{"compound": "HgMnTe2", "space_group": "R3m", "method": "DFT-PBE", "remark": "not the ground state", "volume [Å³ per atom]": 34.2}
{"compound": "TlLiNiF4", "space_group": "I4mm", "method": "PET-OMat-S (machine-learned potential)", "volume [Å³ per atom]": 16.4}
{"compound": "PbNbO3", "space_group": "Pm-3m", "method": "DFT-PBEsol", "volume [Å³ per atom]": 13.2}
{"compound": "ZnMnTe2", "space_group": "P-3m1", "method": "PET-OMat-S (machine-learned potential)", "remark": "not the ground state", "volume [Å³ per atom]": 24.4}
{"compound": "Mg2TiSnO6", "space_group": "R3", "system": "(10-10) plane strained biaxially by -2.4%", "method": "DFT-PBEsol", "volume [Å³ per atom]": 10.5}
{"compound": "Al", "space_group": "Im-3m", "method": "DFT-PBE", "volume [Å³ per atom]": 17.0, "expt.": "Al (Fm-3m): volume = 16.41 Å³/atom (diffraction)"}
{"compound": "3C-germanium carbide", "system": "(001) plane strained biaxially by -1%", "method": "DFT-PBE", "volume [Å³ per atom]": 12.0}
{"compound": "PaN", "space_group": "P63mc", "method": "DFT-r2SCAN", "volume [Å³ per atom]": 18.4}
{"compound": "NbW2MoSe8", "space_group": "Imm2", "system": "at 3 GPa", "method": "GFN1-xTB (tight binding)", "volume [Å³ per atom]": 17.8}
{"compound": "LaBiAl2O6", "space_group": "P4/nbm", "method": "DFT-r2SCAN", "volume [Å³ per atom]": 10.8}
{"compound": "Ga4P3As", "space_group": "P-4m2", "system": "-2.4% biaxial strain in the (001) plane", "method": "DFT (LDA)", "volume [Å³ per atom]": 19.7}
{"compound": "W3ReSe8", "space_group": "Pmm2", "method": "GFN1-xTB (tight binding)", "volume [Å³ per atom]": 18.8}
{"compound": "YbPd2Pb2", "space_group": "I4/mmm", "method": "PET-OMat-S (machine-learned potential)", "remark": "doubtful: it relaxed to a cell whose proportions differ from the given one's by over 8%", "volume [Å³ per atom]": 24.4}
{"compound": "zirconium disulphide (ZrS2)", "space_group": "P21/c", "method": "DFT-PBEsol", "volume [Å³ per atom]": 19.9}
{"compound": "ThRh2Si2", "space_group": "I4/mmm", "system": "(100) plane strained biaxially by -1.2%", "method": "DFT-r2SCAN", "volume [Å³ per atom]": 16.8}
{"compound": "GaAl3N4", "space_group": "P-4m2", "system": "-1.2% biaxial strain in the (110) plane", "method": "DFT-r2SCAN", "volume [Å³ per atom]": 10.5}
{"compound": "CsCl-type VRu", "method": "PET-OMat-S (machine-learned potential)", "volume [Å³ per atom]": 13.6, "expt.": "volume = 13.37 Å³/atom (diffraction)"}
{"compound": "K2La2SiC3O12", "space_group": "Pm", "system": "+2.25% biaxial strain in the (001) plane", "method": "DFT-PBEsol", "volume [Å³ per atom]": 14.1}
{"compound": "HfZrSe2Te2", "space_group": "Pm", "system": "[001] axis strained uniaxially by -0.8%", "method": "PBE+D3(BJ)", "volume [Å³ per atom]": 26.4}
{"compound": "YGa3O6", "space_group": "R3", "system": "-2% biaxial strain in the (0001) plane", "method": "MACE-MPA-0 (machine-learned potential)", "volume [Å³ per atom]": 10.8}
{"compound": "Mg7Ti", "space_group": "P-6m2", "system": "(0001) plane strained biaxially by +0.75%", "method": "SevenNet-l3i5 (machine-learned potential)", "volume [Å³ per atom]": 22.2}
{"compound": "YFe2", "space_group": "P63/mmc", "system": "+2.25% biaxial strain in the (0001) plane", "method": "SevenNet-l3i5 (machine-learned potential)", "volume [Å³ per atom]": 16.7}
{"compound": "Ti3C2Al", "space_group": "P63/mmc", "method": "PET-OMat-S (machine-learned potential)", "volume [Å³ per atom]": 12.8}
{"compound": "W", "space_group": "Im-3m", "system": "+0.75% biaxial strain in the (110) plane", "method": "GFN1-xTB (tight binding)", "volume [Å³ per atom]": 17.3, "expt.": "unstrained W (Im-3m): volume = 15.85 Å³/atom (diffraction)"}